DFT results

Calculations on NiWO4 in P2/c with r2SCAN+U with independent particles and r2SCAN+U's gap yield a Vd of 12.8, a spread in the absorption edge across light polarizations of 0.06 eV, an ion-clamped dielectric constant within the independent-particle approximation (IPA) of 5.67, an abs. coeff. (589 nm) of 0.00 per μm and a theoretical maximum solar cell efficiency for a film 50 nm thick of 1.2 %.
Calculations on 8H-silicon carbide with r2SCAN+rVV10 with independent particles and HSE06's gap yield a Vd of 31.2, a spread in the absorption edge across light polarizations of 0.19 eV, an ion-clamped dielectric constant within the independent-particle approximation (IPA) of 6.24, a theoretical maximum solar cell efficiency for a film 500 nm thick of 0.0 % and an abs. coeff. (589 nm) of 0.00 per μm. In the lab, SiC (3C, F-43m) shows an electronic permittivity of 6.38 (infrared transmission).
With r2SCAN with independent particles and HSE06's gap, we obtain for monoclinic gadolinium molybdate a Vd of 26.3, a spread in the absorption edge across light polarizations of 0.02 eV, an ion-clamped dielectric constant within the independent-particle approximation (IPA) of 4.50, a theoretical maximum solar cell efficiency for a film 30 nm thick of 0.0 % and an abs. coeff. (589 nm) of 0.00 per μm.
With r2SCAN with independent particles and HSE06's gap, we obtain for GaAlN2 in Pmc21 a Vd of 35.3, a spread in the absorption edge across light polarizations of 0.07 eV, an ion-clamped dielectric constant within the independent-particle approximation (IPA) of 4.43, a theoretical maximum solar cell efficiency for a film 500 nm thick of 0.0 % and an abs. coeff. (589 nm) of 0.00 per μm. In the lab, Al0.5Ga0.5N (alloy, P63mc) shows an electronic permittivity of 4.4 (film, in the basal plane, infrared ellipsometry).
Calculations on chalcopyrite lithium aluminum telluride with r2SCAN with independent particles and HSE06's gap yield a Vd of 11.6, a spread in the absorption edge across light polarizations of 0.15 eV, an ion-clamped dielectric constant within the independent-particle approximation (IPA) of 5.75, a theoretical maximum solar cell efficiency for a film 500 nm thick of 0.7 % and an abs. coeff. (589 nm) of 0.00 per μm.
Calculations on rooseveltite (bismuth arsenate) with r2SCAN with independent particles and HSE06's gap yield a Vd of 29.9, a spread in the absorption edge across light polarizations of 0.08 eV, an ion-clamped dielectric constant within the independent-particle approximation (IPA) of 4.22, a theoretical maximum solar cell efficiency for a film 500 nm thick of 0.0 % and an abs. coeff. (589 nm) of 0.00 per μm.